Computed values

When Ir5InGa4(1 1 0) (space group #123) (8.5 Å thick layer) is calculated with r2SCAN+D3(BJ), the electron work function is 5.00 eV.

We ran hybrid DFT (HSE06) on Co3PtNi2(11-20) (space group #156) (6.4 Å thick layer) (remark: doubtful: the run may have ended in a false, metastable or unconverged electronic or spin state) and found that its electron work function is 4.31 eV.

When Ba2AuO4(0 0 1) (space group #139) (19.3 Å thick layer) is calculated with optPBE-vdW (remark: doubtful), the electron work function is 3.39 eV.

We ran HSEsol on a thin (110)-oriented layer of TiAuZn2 (~9 Å thick) and found that its electron work function is 4.65 eV.

When Ti2NbSi6(0 0 1) (space group #21) (13.1 Å thick layer) is calculated with DFT (r2SCAN), the electron work function is 3.81 eV.

We ran DFT (LDA) on a 2D slab of NbMn2S6 (space group #12) (layer number N = 1) and found that its electron work function is 5.75 eV.

When LaMn2GeSi(1 0 0) (space group #107) (8.0 Å thick layer) is calculated with hybrid DFT (HSE06) (remark: doubtful), the electron work function is 3.78 eV.

When SrMgAg(0 0 1) (space group #62) (8.8 Å thick layer) is calculated with HSEsol, the electron work function is 2.62 eV.

When the (110) surface of Ti5In4Ga (space group P4/mmm) (8.3 Å film) is calculated with DFT (r2SCAN), the electron work function is 4.15 eV.

We ran DFT (r2SCAN) on the (010) surface of CsMgInAs2 (space group C2/m) (6.6 Å film) and found that its electron work function is 3.72 eV.

When the (110) surface of Hf2ZnIn (space group P4/mmm) (4.3 Å film) is calculated with r2SCAN+SOC, the electron work function is 3.74 eV.

We ran MVS on the (001) surface of CrNi2 (space group I4/mmm) (10.7 Å film) and found that its electron work function is 4.50 eV.

When Sc4PtCu2Ga(10-10) (space group #166) (4.0 Å thick layer) is calculated with DFT (PBEsol), the electron work function is 3.35 eV.

When KRuO3(10-11) (space group #166) (4.5 Å thick layer) is calculated with DFT (PBEsol), the electron work function is 2.92 eV.

When a 2D slab of PtTe2 (space group #12) (layer count 3) is calculated with rVV10, the electron work function is 4.63 eV. When PtTe2 (1T, P-3m1) is measured, the work function is 4.65 eV (single crystal, (001) face, ultraviolet photoelectron spectroscopy).

We ran DFT (r2SCAN) on the (100) surface of La3GeS2 (space group Immm) (8.5 Å film) and found that its electron work function is 2.65 eV.

We ran WC on Rh2B(0 1 0) (space group #62) (3.8 Å thick layer) and found that its electron work function is 4.86 eV.

We ran r2SCAN+SOC on LaIrAs2(11-20) (space group #166) (8.1 Å thick layer) and found that its electron work function is 3.84 eV.

We ran DFT (PBEsol) on V3Mo3Si2(10-10) (space group #155) (7.8 Å thick layer) and found that its electron work function is 4.18 eV.

When YCo2Ge2(1 0 0) (space group #129) (6.0 Å thick layer) is calculated with hybrid DFT (HSE06), the electron work function is 3.98 eV.

We ran SOGGA on Co3PdNi2(11-20) (space group #156) (7.6 Å thick layer) and found that its electron work function is 4.46 eV.

We ran r2SCAN+rVV10 on NiAuSn2(1 0 0) (space group #59) (7.7 Å thick layer) and found that its electron work function is 4.51 eV.

When ScHfTi2Sb2(1 0 0) (space group #107) (9.9 Å thick layer) is calculated with hybrid DFT (HSE06), the electron work function is 3.79 eV.

When YbHgSn(11-20) (space group #186) (9.6 Å thick layer) is calculated with hybrid DFT (HSE06) (remark: doubtful: the cells may differ in a second way, such as a distortion that only some of them made, so their differences needn't come from the stated change), the electron work function is 4.05 eV.

We ran HSE12s on Fe5Pt2PdNi2(1 1 0) (space group #47) (4.3 Å thick layer) and found that its electron work function is 4.54 eV.

When Ti3V(1 1 0) (space group #63) (10.8 Å thick layer) is calculated with DFT (r2SCAN), the electron work function is 3.32 eV.

We ran mBEEF on Y2RhPd(1 1 0) (space group #225) (7.3 Å thick layer) and found that its electron work function is 3.54 eV.

We ran optPBE-vdW on Sc5GeTe4(1 1 0) (space group #87) (12.9 Å thick layer) and found that its electron work function is 3.53 eV.

When the (100) surface of NbSe4 (space group P4/mcc) (5.9 Å film) is calculated with DFT (r2SCAN), the electron work function is 4.46 eV.

When Cr4Ni(0 1 0) (space group #69) (7.7 Å thick layer) is calculated with N12, the electron work function is 4.43 eV.

When Ba2SrAu6(10-10) (space group #191) (14.3 Å thick layer) is calculated with hybrid DFT (HSE06), the electron work function is 3.08 eV.

When a 2D slab of NiSeS (space group #166) (layer count 2) is calculated with r2SCAN+rVV10, the electron work function is 5.16 eV.